DFT results

compound & symmetry & measured & method & volume [Å³ per atom] \\
\hline
BiSn$_{2}$Ba$_{2}$ & Cmmm & - & r²SCAN+rVV10 & 36.2 \\
ordered Cd$_{0.8}$Zn$_{0.2}$Se & R3m & - & r2SCAN meta-GGA & 27.6 \\
langbeinite-type Tl$_{2}$Mn$_{2}$S$_{3}$O$_{12}$ & - & - & r²SCAN+U & 14.1 \\
W$_{17}$O$_{47}$ & P2/m & volume 13.41 Å³/atom (diffraction) & r²SCAN+U & 13.6 \\
In$_{2}$ZnTeSe$_{3}$ & P2/m & - & r²SCAN+rVV10 & 28.0 \\
Cu$_{2}$Y$_{2}$Se & R$\bar{3}$m & - & HSE06 hybrid DFT & 21.3 \\
Lu$_{4}$S$_{3}$ & R$\bar{3}$m & - & r²SCAN+rVV10 & 21.0 \\
langasite-type NbGa$_{3}$Sr$_{3}$Si$_{2}$O$_{14}$ & - & - & r2SCAN meta-GGA & 13.2 \\
VAgCaO$_{4}$ & Pnma & volume 13.83 Å³/atom (diffraction) & r²SCAN+U & 13.9 \\
β-SrCN$_{2}$ & - & volume 17.12 Å³/atom (293 K, diffraction) & r2SCAN meta-GGA & 17.2 \\
ZnCu$_{2}$SiTeSe$_{3}$ & P1 & - & r²SCAN+rVV10 & 22.1 \\
Mo$_{4}$HfSc & F$\bar{4}$3m & - & r2SCAN meta-GGA & 18.0 \\
AlGaCu$_{2}$Se$_{2}$S$_{2}$ & C2 & - & B3LYP & 21.3 \\
Ga$_{4}$SrLi & P6/mmm & - & r2SCAN meta-GGA & 20.4 \\
LuPrO$_{3}$ perovskite & - & - & r²SCANh & 14.4 \\
ScAg5 & P-62m & - & r2SCAN meta-GGA & 17.9 \\